Simulation summary

Formula  Symmetry  System  Functional  Remark  Result  measured
YAcRb₂Te₄  P2/m, no. 10  -  SevenNet-l3i5 (machine-learned potential)  -  volume 41.6 Å³/atom  -
Al₄RuTi  Cmmm, no. 65  -  SevenNet-l3i5 (machine-learned potential)  -  shear modulus (Hill average) 41.75 GPa; Young's modulus (Hill average) 110.9 GPa; Poisson's ratio (Hill average) 0.328; longitudinal speed of sound in a polycrystal 6.497 km/s; transverse speed of sound in a polycrystal 3.284 km/s; elastic Debye temperature 415.4 K  -
scheelite-type YVO4  I41/a  -  DFT (PBEsol)  -  formation energy -3.09 eV/atom  -
Al₃Co₂Mg  P4/mmm, no. 123  -  HSE06 hybrid DFT  doubtful: it includes the strain energy of another functional's geometry  formation energy -0.25 eV/atom  -
AgInTe2  I-42d  at 0.5 GPa  rMS-RPBEl  -  volume 33.9 Å³/atom  AgInTe2 (I-42d) at ambient pressure: volume 33.02 Å³/atom (diffraction)
YAlO3  P63cm  -  vdW-DF2  -  computed band gap 3.79 eV  -
Ba2CaTe3  P-3m1  -  PET-OMAD-S (machine-learned potential)  -  volume 38.1 Å³/atom  -
B1 cadmium selenide  -  -  r²SCAN+D3(BJ)  -  density of states within about 0.2 eV of the Fermi level 0.171 states/eV per atom; mean Fermi velocity 3.193 10⁵ m/s  -
hydrogen  Pa3̄, no. 205  pressure: 4 GPa  RS-DDH  -  computed band gap 12.53 eV  H2 (solid, P63/mmc) at ambient pressure: band gap 15.0 eV (solid molecular hydrogen)
SnSSe  Cc, no. 9  -  LAK  -  computed band gap 2.05 eV  SnSSe (alloy, P-3m1): band gap 1.59 eV (nanostructure, diffuse reflectance)
CaAlGa3O7  P1  -  r²SCAN+D3(BJ)-ATM  doubtful  hole mass (harmonic mean over directions) 1.819 m_e  -
Ga4P3Bi  P-43m  -  HSE06 hybrid DFT  -  computed smallest direct gap 0.657 eV  -
Ca₄PSbO  I4mm, no. 107  -  mBEEF  -  mean electron effective mass 0.31 m_e  -
Co₂YP₂  I4/mmm, no. 139  -1.6% biaxial strain parallel to (100)  vdW-DF-cx  -  computed band gap 0.00 eV  -
Pb₅CdS₂Se₄  P1, no. 1  -  MACE-MPA-0 (machine-learned potential)  without LO-TO splitting  highest zone-center phonon frequency 189 cm-1  -
GaIn₃Mg₂O₈  R3̄m, no. 166  -  PET-OMAD-S (machine-learned potential)  -  bulk modulus 144 GPa  -
AlGaB₂P₄  Pm, no. 6  -  r2SCAN meta-GGA  without LO-TO splitting  highest zone-center phonon frequency 720 cm-1  -
SnCu₂BeSeS₃  P1, no. 1  -  DFT (PBEsol)  -  formation energy -0.51 eV/atom  -
tin(II) sulfide  Pnma, no. 62  -  optB86b-vdW  -  volume 24.3 Å³/atom  volume 24.19 Å³/atom (diffraction)
AlRh₅  P4/mmm, no. 123  -  MS1  -  formation energy -0.32 eV/atom  -
Sc₂Hg₂Au₂TeS₅  P1, no. 1  -  r²SCAN+SOC  -  formation energy -0.83 eV/atom  -
VCd₂O₄  C2/m, no. 12  -  HSE06 hybrid DFT  -  computed band gap 2.69 eV  -
L12 Cu3Ag  Pm-3m  -  DFT-LDA  -  formation energy 0.08 eV/atom  -
InLaAgSr  P4mm, no. 99  -  DFT (PBEsol)  -  resistivity times mean free path, ρλ (in the basal plane) 15.00 10⁻¹⁶ Ω m²; resistivity times mean free path, ρλ (along c) 41.73 10⁻¹⁶ Ω m²; Poisson's ratio (Hill average) 0.311; longitudinal speed of sound in a polycrystal 3.161 km/s; transverse speed of sound in a polycrystal 1.657 km/s; elastic Debye temperature 179.5 K  -